crystal; space group; functional; volume [Å³ per atom]; measured
ThRh3; Pm-3m; r2SCAN+rVV10; 17.1; volume = 17.73 Å³/atom (diffraction)
US2O9; P-1; r2SCAN+rVV10; 13.7; -